How well do first-principles methods describe chalcopyrite AgAlS2?

Melting point. Experiment gives 1323 K. Calculations give 1346 K with DFT (r2SCAN).

Lattice constant a. Measurements give 5.707 Å (chalcopyrite, 298 K) and 5.695 Å (chalcopyrite). Calculations give 5.679 Å with PBE+D3, 5.738 Å with hybrid DFT (HSE06), 5.717 Å with rev-vdW-DF2, 5.627 Å with DFT-PBEsol, 5.74 Å with PBE0, 5.704 Å with vdW-DF3-opt2, 5.715 Å with MS2, 5.683 Å with OFR2, 5.669 Å with HSE06+D3, 5.737 Å with r2SCAN0, 5.724 Å with DFT (r2SCAN), 5.553 Å with DFT (LDA), 5.74 Å with DFT-PBE and 5.931 Å with vdW-DF2.

Lattice constant c. Experiment gives 10.28 Å (chalcopyrite, 298 K), 10.24 Å (experiment) and 10.26 Å (chalcopyrite, 298 K). Calculations give 10.3 Å with r2SCAN0, 10.49 Å with AM05, 10.5 Å with DFT-PBE, 10.38 Å with hybrid DFT (HSE06), 10.41 Å with optB88-vdW, 10.21 Å with HSE06+D3, 10.33 Å with PBE+D3, 10.38 Å with PBE0, 10.32 Å with revTPSS, 10.41 Å with DFT (LDA), 10.45 Å with DFT-PBEsol, 10.29 Å with r2SCAN+D4, 10.56 Å with revPBE and 10.34 Å with DFT (r2SCAN).

Band gap. Experiment gives 3.13 eV (chalcopyrite). Calculations give 1.80 eV with DFT (LDA), 1.80 eV with PBEsol+D3(BJ)+SOC, 3.17 eV with hybrid DFT (HSE06), 1.93 eV with PW91, 3.96 eV with mTASK, on the r2SCAN structure, 1.83 eV with DFT-PBEsol, 1.75 eV with BLYP, 3.89 eV with mTASK, 3.29 eV with HSE06+D3, 3.58 eV with PBE0, 3.49 eV with PBEsol-1/2, on the r2SCAN structure, 3.25 eV with B3PW91, 1.88 eV with DFT-PBE and 3.43 eV with GW (G0W0@r2SCAN).

Density. Measurements give 3.94 g/cm³ (chalcopyrite). Calculations give 3.995 g/cm³ with DFT-PBEsol, 3.89 g/cm³ with r2SCANh, 3.82 g/cm³ with DFT-PBE, 4.03 g/cm³ with HSE06+D3, 3.94 g/cm³ with r2SCAN+D4, 3.94 g/cm³ with r2SCAN+rVV10, 3.891 g/cm³ with DFT (r2SCAN), 3.7 g/cm³ with B3LYP, 3.86 g/cm³ with hybrid DFT (HSE06) and 3.99 g/cm³ with HSEsol.

Volume. Measurements give 20.80 Å³/atom (diffraction). Calculations give 20.45 Å³/atom with SOGGA, 21.66 Å³/atom with DFT-PBE, 22.05 Å³/atom with BEEF-vdW, 20.53 Å³/atom with revPBE+D3, 21.37 Å³/atom with hybrid DFT (HSE06), 21.12 Å³/atom with PBE+D3(BJ), 21.15 Å³/atom with optB86b-vdW, 21.63 Å³/atom with PET-OMat-S (machine-learned potential), 20.82 Å³/atom with OFR2, 21.37 Å³/atom with PBE0, 21.19 Å³/atom with DFT (r2SCAN), 20.67 Å³/atom with DFT-PBEsol, 20.09 Å³/atom with DFT (LDA) and 21.19 Å³/atom with r2SCAN0.